Compound	Space group	Case	Functional	Remark	Average volume per atom [Å³ per atom]	observed
CdI2-type SiS2	-	at p = 4 GPa	HSE06+D3	-	16.5	SiS2 (I-42d) at ambient pressure: volume = 21.34 Å³/atom (diffraction)
triclinic C4H16B5NO11	P1, no. 1	(001) biaxial strain, ε = +1.5%	r2SCAN+D3(BJ)	doubtful: the cell isn't fully relaxed	9.3	unstrained C4H16B5NO11 (P1): volume = 9.50 Å³/atom (120 K, diffraction)
rhombohedral GaMo2C	R3m, no. 160	-	r2SCAN	-	13.2	-
monoclinic ZnHgPb2Se4	Pm, no. 6	-	HSE06	-	32.3	-
tetragonal Pd4Rh5	I4/mmm, no. 139	-	PBEsol	-	14.0	-
TiCu4	I4/m	-	PBEsol	-	12.2	-
tetragonal ZnLiKTe2	I-4m2, no. 119	-	r2SCAN	-	28.5	-
monoclinic Bi2Sc6SbTe3	C2/m, no. 12	(001) biaxial strain, ε = -3%	r2SCAN	-	25.3	-
cubic WPbCu6S8	F-43m, no. 216	-	PBEsol	-	19.8	-
rhombohedral AuIn4Sb5	R-3m, no. 166	-	r2SCAN	-	27.2	-
trigonal Sn2TaZr3	P-3m1, no. 164	-	SG4	-	20.7	-
orthorhombic Na2SiSe3	Cmc2_1, no. 36	(001) biaxial strain, ε = -1%	HSE06	-	27.5	-